Within HSE06 hybrid DFT, trigonal LuSi3O [P-3m1, No. 164] is found to have a theoretical least direct gap of 1.63 eV.
hexagonal WO3 (tungsten(VI) oxide) [P6cc, No. 184] was studied in HSE06 hybrid DFT, where its volume equals 14 Å³ per atom. When WO3 (P21/c) is measured, the volume is 13.24 Å³/atom (diffraction).
A (100) slab of tetragonal ZnMn4N5 [I4/m, No. 87] was studied in r2SCAN meta-GGA, where its surface energy equals 1.1 J/m².
Within r²SCAN+rVV10, HgGa2Te2 [P-3m1] is found to have a formation energy of -0.2 eV per atom.
orthorhombic InAsSe [Pnma, No. 62] was studied in r²SCAN+rVV10, where its bulk modulus equals 23 GPa.
The (0001) surface of In2TeO6 [P312] was studied in r2SCAN meta-GGA, where its ionization energy equals 8.1 eV.
Within r2SCAN meta-GGA, Ga2SiO5 [P-1] (temperature: 600) is found to have a lattice thermal conductivity in its best direction at 600 K by the Boltzmann equation in r2SCAN of 4.84 W/(m K), a mean lattice thermal conductivity with one isotope of each element at 600 K by the Boltzmann equation in r2SCAN of 4.19 W/(m K), a share of the heat-carrying phonons' scattering that is by four-phonon collisions at 600 K by the Boltzmann equation in r2SCAN of 8.8 %, a free path beyond which half of the heat is carried at 600 K by the Boltzmann equation in r2SCAN of 33.3 nm, a lattice thermal conductivity along a at 600 K by the Boltzmann equation in r2SCAN of 4.48 W/(m K) and a lattice thermal conductivity along b at 600 K by the Boltzmann equation in r2SCAN of 3.88 W/(m K).
orthorhombic SrCdO2 [Pnma, No. 62] was studied in r2SCAN meta-GGA, where its shear modulus equals 50 GPa and its Young's modulus equals 129 GPa.
monoclinic Sr3WO6 (tristrontium tungstate) [C2/c, No. 15] was studied in r²SCAN+U, where its magnetic moment equals 0.0 μB per atom.
Within vdW-DF3-opt2, tetragonal SrY2Te8Se2 [P-4m2, No. 115] is found to have a magnetic moment of 0.0 μB per atom.
Within r2SCAN meta-GGA, ZnB2S4 [I-4] is found to have a theoretical band gap of 3.1 eV.
Within r2SCAN meta-GGA, CuPt-ordered InGaP2 [R3m] is found to have a volume of 23 Å³ per atom.
Within isotropic Eliashberg theory in r²SCAN, Ac3Pd4 [R-3] is found to have a superconducting temperature by isotropic Eliashberg theory in r2SCAN of 0.2 K.
monoclinic GdMo5O8 [P21/c, No. 14] was studied in r²SCAN+U, where its volume equals 13 Å³ per atom.
rhombohedral Zr3TiN4 [R-3m, No. 166] was studied in r²SCAN, for the best-conducting or the mean polarisation, where its energy of the lowest plasmon for the best-conducting or the mean polarisation equals 3.11 eV.
Within r2SCAN meta-GGA, orthorhombic Y2GaSi2 [Immm, No. 71] is found to have a bulk modulus of 85 GPa.
Ba2SrC6F5 [P3m1] was studied in r2SCAN meta-GGA, where its volume equals 13 Å³ per atom.
orthorhombic antiperovskite Sr3SiO was studied in DD-RSH-CAM with spin-orbit coupling, where its theoretical band gap equals 0.7 eV. Experiment gives Sr3SiO (Pnma) an optical gap of 0.84 eV (from a Tauc plot for a direct gap, at room temperature, by diffuse reflectance, on a pressed powder).
cubic PdSnS [P213, No. 198] was studied in r²SCAN+rVV10, where its density equals 7.36 g/cm³, its energy above competing phases equals -27 meV/atom and its cohesive energy equals 4.23 eV/atom.
orthorhombic RhOBr [Pmmn, No. 59] was studied in optB86b-vdW, where its formation energy equals -0.5 eV per atom.
monoclinic RbLu7Ga6Si2O24 [C2, No. 5] was studied in r²SCANh, where its theoretical band gap equals 4.6 eV.
A (100) slab of β-selenium dioxide was studied in r²SCAN+rVV10, where its surface energy equals 0.4 J/m².
Within r2SCAN meta-GGA, a (100) slab of orthorhombic SiC (silicon carbide) [Pbca, No. 61] is found to have a surface energy of 2.5 J/m². In experiments on SiC (phase not stated), the mean surface energy is 2.8 J/m² (ceramic).
The (100) surface of SrPdO3 [Pnma] was studied in r²SCAN+rVV10, where its surface energy equals 1.5 J/m².
Within r²SCAN+rVV10, rhombohedral SrAl2Ge2As2 [R-3m, No. 166] (temperature: 300) is found to have a lattice thermal conductivity in its best direction at 300 K by the Boltzmann equation in r2SCAN of 16.60 W/(m K), a mean lattice thermal conductivity with one isotope of each element at 300 K by the Boltzmann equation in r2SCAN of 15.19 W/(m K), a share of the heat-carrying phonons' scattering that is by four-phonon collisions at 300 K by the Boltzmann equation in r2SCAN of 7.0 %, a free path beyond which half of the heat is carried at 300 K by the Boltzmann equation in r2SCAN of 55.0 nm, a lattice thermal conductivity along a at 300 K by the Boltzmann equation in r2SCAN of 16.60 W/(m K) and a lattice thermal conductivity along b at 300 K by the Boltzmann equation in r2SCAN of 16.60 W/(m K).
orthorhombic ZrSn2Se4 [Pbam, No. 55] (temperature: 900, bands: hse06, carriers: electrons, doping: 19) was studied in AMSET without the carriers' screening of phonons (r²SCAN's bands fitted to HSE06's, with spin-orbit coupling), where its mobility of electrons at 900 K by AMSET equals 5 cm²/(V s), its mobility of electrons at 900 K by AMSET along the second-best axis equals 0.0 cm²/(V s), its share of polar phonons in the pure crystal's scattering of electrons at 900 K equals 93 %, its rate at which polar phonons scatter electrons in the pure crystal at 900 K equals 403.3 per ps, its mobility with 10¹⁹ electrons per cm³ at 900 K by AMSET equals 5 cm²/(V s) and its conductivity with 10¹⁹ electrons per cm³ at 900 K by AMSET equals 8 S/cm.
LiSb3Te2 [P-3m1] was studied in r²SCAN+rVV10, where its magnetic moment equals 0.0 μB per atom.
Within r2SCAN meta-GGA, orthorhombic Ca4Ti3O10 [Pbca, No. 61] (remark: without LO-TO splitting) is found to have a highest zone-center phonon of 808 cm⁻¹.
monazite-type lanthanum vanadate was studied in r2SCAN meta-GGA, where its theoretical band gap equals 3.9 eV. Measurements on it find a band gap of 3.4 eV (monoclinic monazite, powder, 300 K, diffuse reflectance).
Within r2SCAN meta-GGA, the (130) surface of PbZrO3 [Imma] is found to have a surface energy of 1.0 J/m².
Within r2SCAN meta-GGA, sillimanite (Al2SiO5) [Pnma] is found to have a density of 3.24 g/cm³, an energy above competing phases of -1 meV/atom and a cohesive energy of 6.46 eV/atom. As measured, Al2SiO5 (Pnma) has a density of 3.2 g/cm³ (sillimanite, specific gravity).
Within r2SCAN meta-GGA, triclinic Sc7ZrO4 [P1, No. 1] is found to have a magnetic moment of 0.0 μB per atom.